Li3Al2 (R-3m); DFT-r2SCAN; magnetic moment 0.00 μB per atom
CuNi3Sn2S8 (Imm2); DFT-r2SCAN (remark: the magnetic order is undecided); magnetic moment 0.07 μB per atom
Li3Ge (R-3m); DFT-PBE; magnetic moment 0.00 μB per atom
Bi4O7 (P-1); DFT-r2SCAN; magnetic moment 0.00 μB per atom
LaTaSiO6 (C2/c); DFT-PBE; magnetic moment 0.00 μB per atom
CrAsO4 (chromium(III) arsenate) (Imma); r2SCAN+U (remark: the magnetic order is undecided); magnetic moment 0.17 μB per atom
PaOs4B4 (P4_2/n); DFT-r2SCAN; magnetic moment 0.00 μB per atom
La2NiO4 (P4/nmm); r2SCAN+U; magnetic moment 0.00 μB per atom
Li2SrCa2O4 (R3m); DFT-r2SCAN; magnetic moment 0.00 μB per atom
FeCr2O4 (iron(II) chromite) (Fd-3m); DFT-PBE; magnetic moment 0.29 μB per atom; vs experiment: saturation moment per atom 0.11 μB (spinel)
LiAl(AsO4)F (P-1); DFT-r2SCAN; magnetic moment 0.00 μB per atom
SiP (P63/mmc); r2SCAN+rVV10; magnetic moment 0.00 μB per atom
LiAgCu2O4 (C2/m); r2SCAN+rVV10; magnetic moment 0.00 μB per atom
CdZnCl4 (P21/m); r2SCAN+rVV10; magnetic moment 0.00 μB per atom
Rb2NaAsBr6 (Fm-3m); r2SCAN+rVV10; magnetic moment 0.00 μB per atom
ordered Sn1.8Si3.2O6S4 (Cm); r2SCAN+rVV10; magnetic moment 0.00 μB per atom
Mg5Ir2O5(BO3)2 (C2/m); DFT-r2SCAN; magnetic moment 0.00 μB per atom
CuNbI2Cl6 (Cm); r2SCAN+rVV10; magnetic moment 0.00 μB per atom
Ba2FeReO6 (Fm-3m); DFT-r2SCAN; magnetic moment 0.30 μB per atom; vs experiment: net moment 0.3 μB/atom (roughly, by high-field magnetisation)
TeI2 (tellurium(II) iodide) (Pbca); r2SCAN+rVV10; magnetic moment 0.00 μB per atom
ErFe3(BO3)4 (R32); r2SCAN+U (remark: 4f moments left out); magnetic moment 0.00 μB per atom
Hf2TaPt3Sn3 (I-4m2); DFT-PBE; magnetic moment 0.00 μB per atom
BaMn(CO3)F2 (P63/m); DFT-r2SCAN; magnetic moment 0.00 μB per atom
Cs2Zn3N2S (P21); DFT-r2SCAN; magnetic moment 0.00 μB per atom